Calculated properties

BePbSSe [R3m, No. 160] / PET-OMAD-S (machine-learned potential) / elastic stiffness constant C$_{44}$: 1.26 GPa / polycrystalline Poisson's ratio ν (Hill average): 0.297
Sb$_2$AlP$_2$As [P$\bar{3}$m1, No. 164] / GGA-PBEsol / lowest ω$_{opt}$(Γ) (< 0 if imaginary): 29.46 cm⁻¹
Sc$_2$ZnSnO$_6$ [R3, No. 146] / r²SCAN / electron effective mass m*: 0.45 mₑ
Pb4Mg3Se2Te5 [R3m] / GGA-PBEsol / hole effective mass (harmonic mean over directions): 0.846 mₑ
CrNb$_2$CN$_2$ [Immm, No. 71], +3% biaxial strain in the (010) plane / HSE / calculated bandgap energy: 0.00 eV
Ruddlesden-Popper strontium orthotitanate [I4/mmm, No. 139] / SCAN+rVV10 / mean atomic volume: 13.5 Å^3/atom; vs experiment: volume = 13.58 Å³/atom (diffraction)
K2ZnSnTe4 [I-42m] / GGA-PBEsol / Debye temperature from elastic constants: 157.3 K
ordered In$_{0.25}$Ga$_{0.25}$Al$_{0.5}$N [P$\bar{4}$2m, No. 111], +2.4% biaxial strain in the (110) plane / r²SCAN / perpendicular strain ε$_⊥$ along the (110) normal: -1.265 %
thortveitite-type scandium pyrogermanate, +0.75% biaxial strain in the (100) plane / MACE-MPA-0+D3(BJ) (machine-learned potential) / ΔE vs. the undeformed cell: 0.864 meV atom⁻¹ / average of the two in-plane principal stresses (tension taken as positive): 1.455 GPa
Cs$_3$InP$_2$ [Ibam, No. 72] / MACE-MPA-0 (machine-learned potential) (remark: without LO-TO splitting) / ω$_{max}$(Γ): 246 cm⁻¹
Sn$_4$PbGeS$_2$Te$_4$ [Cm, No. 8] / SOGGA / formation energy from the elements: -0.31 eV/atom
Ag$_3$VTe$_4$ [P$\bar{4}$3m, No. 215] / GGA-PBEsol (remark: without LO-TO splitting) / ω$_{max}$(Γ): 256 cm⁻¹
zinc blende Si$_{0.5}$Ge$_{0.5}$, +2.4% uniaxial strain along [001] / WC / calculated bandgap energy: 0.33 eV; vs experiment: Si0.5Ge0.5 (alloy, amorphous): optical gap = 1.45 eV (film, hydrogenated a-Si,Ge:H, about 50 at.% Ge, glow discharge, Tauc plot)
Cs2Ga2SeTe3 [C2] / GGA-PBEsol / mean atomic volume: 36.8 Å^3/atom
LaLuTa$_2$O$_8$ [C2, No. 5] / r²SCAN / mean atomic volume: 12.8 Å^3/atom
SnZrSiGeO$_7$ [P1, No. 1] / GGA-PBEsol / incompressibility: 102 GPa